DFT results

θ-Al2Cu (I4/mcm) / PET-OMat-S (machine-learned potential) / volume per atom 14.9 Å³ per atom; vs observed: volume 14.96 Å³/atom (diffraction)